First-principles data

alpha-Cl6W was studied in HSE06+D3, where its volume equals 28 A^3/atom. When it is measured, the volume is 25.50 Å³/atom (diffraction). Ta5Mo2 in C2/m was studied in DFT-PBEsol, where its volume equals 17 A^3/atom. SrCdSCl2 in P2/m was studied in rev-vdW-DF2, where its volume equals 26 A^3/atom. CoFe6Ni6PdPt2 in Cm, No. 8 was studied in DFT-PBEsol, where its volume equals 12 A^3/atom. AsMoPTa in Imm2, No. 44 (under uniaxial strain of +1.5% in the [100] direction) was studied in PET-OMat-S (machine-learned potential), where its volume equals 16 A^3/atom. CuAl3P2S2 in P-4m2 was studied in hybrid DFT (HSE06), where its volume equals 20 A^3/atom. RuS2 in P-3m1, No. 164 was studied in rev-vdW-DF2, where its volume equals 17 A^3/atom. Experiment gives RuS2 (Pa-3) a volume of 14.72 Å³/atom (diffraction). Within DFT (r2SCAN), Fe2Pd6V in Fmmm, No. 69 (under uniaxial strain of -3% in the [001] direction) (remark: doubtful) is found to have a volume of 14 A^3/atom. Within DFT-PBEsol, SrMg2Hg6 in Immm is found to have a volume of 24 A^3/atom. Within optPBE-vdW, Sb2Se2Te in R3m, No. 160 is found to have a volume of 30 A^3/atom. Measurements on it find a volume of 28.79 Å³/atom (diffraction). Al2As5Ga2In3N2 in Cm, No. 8 was studied in DFT (r2SCAN), where its volume equals 21 A^3/atom. Within MACE-MPA-0 (machine-learned potential), OTiZr3 in Pm-3m, No. 221 is found to have a volume of 18 A^3/atom. IrNb2O8W in Imm2, No. 44 was studied in DFT-PBEsol, where its volume equals 11 A^3/atom. Within HSEsol, ordered Co2Si0.5Ge0.5 in Pmc21, No. 26 (remark: doubtful: the cell isn't fully relaxed) is found to have a volume of 11 A^3/atom. Within rVV10, CSe2 in Pa-3, No. 205 is found to have a volume of 29 A^3/atom. Within DFT-PBEsol, Al3VZr2 in R-3m, No. 166 (ferromagnetic (0001) planes stacked antiferromagnetically) is found to have a volume of 17 A^3/atom. Within SevenNet-l3i5 (machine-learned potential), hexagonal close-packed Lu is found to have a volume of 30 A^3/atom. As measured, it has a volume of 29.69 Å³/atom (diffraction). Within DFT-PBEsol, O3PbZn2 in Immm, No. 71 is found to have a volume of 13 A^3/atom. Ti3ZrO8 in P-42m was studied in SCAN+rVV10, where its volume equals 10 A^3/atom. CaIn2O6Si in Cc, No. 9 ((001) in-plane biaxial strain of -3.6%) was studied in DFT (r2SCAN), where its volume equals 12 A^3/atom. Within DFT-PBEsol, ordered HgSe0.75Te0.25 in R3m, No. 160 ((0001) in-plane biaxial strain of -1%) is found to have a volume of 30 A^3/atom. Within hybrid DFT (HSE06), AgAuGa2Se4 in I-4, No. 82 is found to have a volume of 25 A^3/atom. AlCo3IrTi3 in C2221, No. 20 was studied in hybrid DFT (HSE06), where its volume equals 14 A^3/atom. EuAuTeF in P4/nmm was studied in PBEsol+U, where its volume equals 21 A^3/atom.